DFT results

At the DFT (PBEsol) level, Cu3AuZn in C2/c, No. 15 shows an energy of formation of -0.09 eV per atom. At the MACE-MPA-0 (machine-learned potential) level, ordered HgS0.5Se0.5 in I4_1/amd, No. 141 shows an elastic constant C44 of 20.24 GPa, a Poisson's ratio (Hill average) of 0.356, a longitudinal speed of sound in a polycrystal of 3.065 km/s, a transverse speed of sound in a polycrystal of 1.448 km/s and an elastic Debye temperature of 169.9 K. According to SevenNet-l3i5+D3(BJ) (machine-learned potential), C4H12Br2CuN20 in P4nc has a volume of 10.7 Å³ per atom. According to vdW-DF2, TiTa5Al2 in P-4m2, No. 115 has a volume of 18.3 Å³ per atom. At the PBEsol+DMFT level, Fe2Pd2Ni3 in C2/m, No. 12 (-0.8% (001) biaxial strain) shows a calculated band gap of 0.00 eV. At the DFT (PBEsol) level, ordered PbSe0.5S1.5 in Fmm2, No. 42 shows a volume of 23.7 Å³ per atom. At the DFT (r2SCAN) level, YTaBi2O8 in Imm2, No. 44 (remark: doubtful) shows a hole mass (harmonic mean over directions) of 1.521 m_e. At the vdW-DF3-opt1 level, SnPtS3Te in P3m1 (+1.6% uniaxial strain along [11-20]) shows a density of states within about 0.2 eV of the Fermi level of 0.254 states/eV per atom. At the TM level, Ta4C3P in R-3m, No. 166 shows an energy of formation of -0.67 eV per atom. According to PET-OMAD-S (machine-learned potential), ordered In0.5Al0.5P0.25Sb0.75 in R3m, No. 160 has a lowest optical phonon at the zone centre (negative if imaginary) of 20.52 cm⁻¹. At the DFT (PBEsol) level, Ti3Pd3Ge2Si in Imm2 shows an energy of formation of -0.68 eV per atom. According to rVV10, Ti2VW3 in P4/mmm, No. 123 has a calculated band gap of 0.00 eV. According to DFT (PBEsol), Na2Fe2OSe2 in I4/mmm, No. 139 (parallel magnetic moments) has a calculated band gap of 0.00 eV. According to DFT (PBEsol), ordered In0.8Ga0.2N in I-4, No. 82 (-1.2% (001) biaxial strain) has a volume of 14.4 Å³ per atom. According to hybrid DFT (HSE06), CaZnSi in P-6m2, No. 187 has an energy of formation of -0.40 eV per atom. According to DFT (r2SCAN), Ti4PbSn in P-6m2, No. 187 (same cell size and shape as Ti4GaSn) has a mean distance to the nearest neighbour of 2.693 Å and a mean distance from the Pb site to its 11 nearest neighbours of 2.880 Å. When Ca4Ti3O10 (Pbca) is measured, the formation enthalpy is -3.4536 eV/atom (298 K). At the N12 level, Ca4Ti3O10 in I4/mmm, No. 139 shows an energy of formation of -3.02 eV per atom. At the MACE-MPA-0 (machine-learned potential) level, SnSi8C in R3m (at 9 GPa) shows a volume of 17.9 Å³ per atom. At the TASK level, InGa2B2Bi5 in R3m, No. 160 shows a density of states within about 0.2 eV of the Fermi level of 0.140 states/eV per atom. At the hybrid DFT (HSE06) level, Li2CrBr4 in C2/m (+1.6% biaxial strain in the (010) plane, other dimensions held) shows a hole mass (harmonic mean over directions) of 2.739 m_e, a largest spin moment on one atom of 3.743 μB, an energy relative to the unstrained cell of 1.361 meV/atom and a mean in-plane stress, positive in tension of 0.589 GPa. At the AM05 level, Cd3GeO in Pm-3m, No. 221 (remark: doubtful: it includes the strain energy of another functional's geometry) shows an energy of formation of -0.02 eV per atom. Experimentally, Fe3Ge (P63/mmc) has a volume of 12.21 Å³/atom (diffraction). At the mBEEF level, D019 Fe3Ge (parallel magnetic moments) shows a volume of 12.0 Å³ per atom. As measured, CaIrO3 (Cmcm) has a volume of 11.34 Å³/atom (298 K, diffraction). According to DFT (PBEsol), CaIrO3 in P6_322, No. 182 has a volume of 13.3 Å³ per atom. According to DFT (r2SCAN), C26H12Br4FeO2S12 in C2/c, No. 15 (+1% (001) biaxial strain) has a net moment of 0.09 μB per atom.